Simulation summary

Th3Pt3Sb4 in #160 | HSE06 | calculated band gap 0.47 eV
U5ON3 in #11, species: Zr, start: crystal | r²SCAN (remark: the crystal is unstable) | energy given off on taking up solid Zr 1.42 eV per Zr atom
Rb2ZrF6 in #164 | r²SCAN | volume 17.2 Å³/atom; vs expt.: volume 17.60 Å³/atom (diffraction)
RbFe2Cl2F5 in #11 | r²SCAN+rVV10 | density 3.15 g/cm³ | energy above competing phases 75 meV/atom | cohesive energy 4.09 eV/atom
PtGeI6 in #148 | rev-vdW-DF2 | density 5.58 g/cm³
Cs3MnBr5 in #140 | r²SCAN+U | volume 40.5 Å³/atom; vs expt.: volume 39.83 Å³/atom (diffraction)
ScNi5 in #216, double counting: fixed, kelvin: 600 | PBEsol+DMFT at 600 K with a fixed double counting | magnetic ions' share of the states at the poorer edge of the gap by DMFT, taken as 0 if there is no gap or a wide band sets it 0.0 %
Na2Li2NiSb2O8 in #12 | a learned potential, on a structure that the potential relaxed and DFT didn't | volume by a learned potential, on a structure that it relaxed and DFT didn't 11.34 Å³ per atom | formation energy by a learned potential, on a structure that it relaxed and DFT didn't -1.842 eV per atom | energy above rivals by a learned potential, on a structure that it relaxed and DFT didn't 66 meV per atom